First-principles data

HfGeO4 in P-421m, (100) surface, 6.9 Å film; r2SCAN; electron affinity: 4.04 eV
ScBiTe3 in R3m, No. 160, freestanding sheet, 1L nanosheet; HSE06+D3 (remark: doubtful); electron affinity: 4.51 eV
LTO La2NiO4; LDA (remark: doubtful: the moment doesn't fit the electron count, so bands are partly filled on this k-mesh); largest spin moment on one atom: 1.034 μB; vs measured: ordered moment = 1.7 μB (for Ni, roughly, by neutron diffraction)
La3Bi2Se in P-3m1, No. 164; r2SCAN; lowest optical phonon at the zone centre (negative if imaginary): 61.01 cm⁻¹
TiRh2, film, in (010) orientation,, ca. 12 Å thick, outermost titanium exchanged for manganese; r2SCAN; density of states within about 0.2 eV of the Fermi level: 1.051 states/eV per atom; spin polarisation near the Fermi level: 4.35 %; largest spin moment on one atom: 4.058 μB
Nb5CrCN5 in Pm, No. 6, substitutional titanium on the niobium site (site 2 of 5), on 1 of 10 sublattice sites; HSE06 (remark: not the ground state); density of states within about 0.4 eV of the Fermi level: 0.295 states/eV per atom; spin polarisation near the Fermi level: 3.51 %; net spin moment of the cell: 5.724 μB; largest spin moment on one atom: 2.859 μB
Y3RhPd2In2Sn in Amm2, No. 38; PBEsol; density of states within about 0.2 eV of the Fermi level: 0.679 states/eV per atom; shear modulus (Hill average): 37.72 GPa; Young's modulus (Hill average): 100.9 GPa; Poisson's ratio (Hill average): 0.338; longitudinal speed of sound in a polycrystal: 4.331 km/s; transverse speed of sound in a polycrystal: 2.143 km/s
CsGaO2 in C2/m, No. 12; HSE06; lattice constant a: 3.210 Å; lattice constant c: 19.66 Å; density: 6.659 g/cm³; mean distance to the nearest neighbour: 2.311 Å; mean distance from Ga to its 6 nearest neighbours: 2.099 Å